Calculated properties

r2SCAN meta-GGA run on B2 nickel monoaluminide in #221 finished: resistivity at 300 K = 5.5 μΩ cm [experimental value: resistivity = 9.8 μΩ cm (295 K)]